First-principles data

Compound & Space group & System & Theory & Result & measured \\
\hline
rhombohedral alite (Ca$_{3}$SiO$_{5}$) & - & hole carriers & r²SCAN + SOC & maximum PF/τ at 300 K 7.9 ×10¹⁰ W/(m K² s); maximum PF/τ at 600 K 9.6 ×10¹⁰ W/(m K² s); maximum PF/τ at 900 K 11 ×10¹⁰ W/(m K² s) & - \\
K2 P2 Si1 & Ibam & - & r²SCAN+rVV10 & K rms displacement from equilibrium along a, ⟨u_a²⟩^(1/2), at 298 K 0.145 angstrom; rms displacement of K along the b axis at 298 K 0.145 angstrom; u$_{rms}$ of K along c at 298 K 0.153 angstrom; Si rms displacement from equilibrium along a, ⟨u_a²⟩^(1/2), at 298 K 0.106 angstrom; rms displacement of Si along the b axis at 298 K 0.108 angstrom; u$_{rms}$ of Si along c at 298 K 0.094 angstrom & - \\
KCrF3 & C2/m & - & r²SCAN+U & atomic volume 14.6 Å3/atom & volume = 14.55 Å³/atom (diffraction) \\
La2 Rh1 Si3 & P6/mmm & - & DFT (r2SCAN) & energy below which phonons contribute half of the electrical resistivity at 77 K 13 meV & - \\